First-principles data

Calculations on CdCoO3 [R-3] with PBE yield a net magnetic moment μ of 0.20 μB per atom. Measurements on Fe0.25Co0.25Ni0.25Pt0.25 (alloy, Fm-3m) find a saturation moment per atom of 1.456 μB (50 K, isothermal magnetization curve). With r2SCAN, we obtain for NiPtCoFe [Pmmm] a net magnetic moment μ of 1.55 μB per atom. With r2SCAN, we obtain for Cr3TiBa4O12 [Cmmm] a net magnetic moment μ of 0.30 μB per atom. With PBE, we obtain for CuCo2Ge2 [Pmma] (-0.8% biaxial strain in the (100) plane) a net magnetic moment μ of 0.10 μB per atom. In the lab, unstrained Pt3Mn (Cu3Au type, Pm-3m) shows a saturation moment per atom of 1.03 μB (77 K). Calculations on Pt3Mn [Pm-3m] (on the lattice of MnCo3) with LDA yield a net magnetic moment μ of 0.00 μB per atom. Calculations on MnTe [Cmcm] with PBEsol yield a net magnetic moment μ of 0.00 μB per atom. With RPBE, we obtain for AlB2-type CrB2 (at 4 GPa) a net magnetic moment μ of 0.51 μB per atom. Calculations on a sheet of NiSnO2Cl2 (+0.75% uniaxial strain along a shortest lattice vector) with rSCAN yield a net magnetic moment μ of 0.33 μB per atom. In experiments on Fe0.5Ni0.5 (alloy, Fm-3m), the saturation moment per atom is 1.65 μB (magnetisation). With PBE, we obtain for FeNi [P4mm] (started as P4mm) a net magnetic moment μ of 1.60 μB per atom. With TPSS, we obtain for Ni6PtFe [Pmm2] (-0.5% biaxial strain in the (001) plane) a net magnetic moment μ of 0.89 μB per atom. Calculations on MoCr4Ge3 [I4/mcm] with PBE yield a net magnetic moment μ of 0.00 μB per atom. With PBE+U, we obtain for NiRb2F5 [Cmcm] a net magnetic moment μ of 0.12 μB per atom.